Measurements on NaPdPS4 (I4/mcm) find a volume of 23.33 Å³/atom (diffraction). HSE12 predicts that NaPdPS4 (I4/mcm) has a volume of 24.3 Å3/atom. DFT-LDA predicts that Cs2NiO2 (I4/mmm) has a volume of 24.1 Å3/atom. Experiment gives TiB2 (P6/mmm) a volume of 8.59 Å³/atom (diffraction). HSEsol+SOC predicts that AlB2-type TiB2 (P6/mmm) has a volume of 8.3 Å3/atom. mBEEF predicts that Y2Ag2Se3S (Cm) (under 2 GPa) has a volume of 24.9 Å3/atom. vdW-DF-cx gives LuBrI2 (P21/m) a volume of 35.5 Å3/atom. As measured, IrSn2 (Fm-3m) has a volume of 21.22 Å³/atom (diffraction). r²SCAN gives IrSn2 (Fm-3m) a volume of 21.5 Å3/atom. GGA-PBEsol predicts that NbTiGe2 (P2/m) has a volume of 16.0 Å3/atom. SCAN+rVV10 predicts that PtPdTe3S (Cm) has a volume of 22.0 Å3/atom.